First-principles data

formula; symmetry; system; functional; remark; result; lab value
SnNaAs; P3m1, No. 156; -; r²SCAN; -; me* 0.24 m_0; -
InZn2Rh3; P4/mmm, No. 123; -; GGA-PBEsol; -; ΔEf -0.40 eV/atom; -
Ag2Cu3Pt; P-3m1, No. 164; -; HSE06; -; cell volume per atom 14.5 Å3/atom; -
SnY2MgO6; R-3, No. 148; -; LDA; -; "second-order elastic constant C13 56.23 GPa; second-order elastic constant C33 138.2 GPa; second-order elastic constant C44 61.37 GPa; Hill-averaged Poisson ratio 0.263; isotropic aggregate VP 5.952 km/s; vt (polycrystal) 3.374 km/s"; -
ordered Cs0.25K0.75H; I4/mmm, No. 139; at 1.5 GPa; DD-r2SCANH; -; calculated minimum vertical band gap 5.120 eV; -
zinc-blende AlAs; F-43m, No. 216; -; GGA-PBEsol; -; cell volume per atom 22.8 Å3/atom; volume 22.67 Å³/atom (diffraction)
Al6Pt; C2/m, No. 12; -; BEEF-vdW; -; cell volume per atom 15.8 Å3/atom; -
Al2CuCo2; Cm, No. 8; -; EAM (force field); doubtful: it relaxed to a cell whose proportions differ from the given one's by over 8%; maximum phonon frequency at Γ (simulation cell) 368.0 1/cm; -
VPd2Zn; P4/mmm; -; r2SCAN-L; -; "DOS within ~0.2 eV of EF 0.641 states/eV per atom; Fermi-surface average of vF 3.923 10⁵ m/s"; -
PbTlFCl2; P21/m, No. 11; -; rVV10; -; me* 0.56 m_0; -
In4NAs2Bi; I-4, No. 82; -; r2SCAN+SOC; -; ΔEf -0.09 eV/atom; -
VZrSe2Te2; P2/m, No. 10; -; HSE06; -; "DOS within ~0.2 eV of EF 0.234 states/eV per atom; degree of spin polarisation around EF 37.36 %; largest single-site spin moment (m_max) 1.862 μ_B"; -
ordered Zn0.25Hg0.75Se; Amm2, No. 38; -; r2SCAN+D3(BJ); doubtful: it includes the strain energy of another functional's geometry; ΔEf -0.34 eV/atom; -
TlPN2; Fd-3m, No. 227; -; rVV10; -; "Hill-averaged Poisson ratio 0.259; isotropic aggregate VP 6.154 km/s; vt (polycrystal) 3.510 km/s; Debye temperature from elastic wave velocities 487.6 K"; -
VW; P-3m1; 3 + 3 superlattice; GGA-PBEsol; -; "ρph(300 K) in the ab plane 7.560 micro-ohm cm; phonon resistivity ρph parallel to c at T = 300 K 9.281 micro-ohm cm; λ 0.358; mean free path of electrons at 300 K 9.036 nm"; -
MoNaCsCl6; P312, No. 149; (0001) biaxial strain, ε∥ = +2.4%, ε⊥ = 0; HSE06; -; total magnetic moment per atom 0.22 Bohr magnetons per atom; -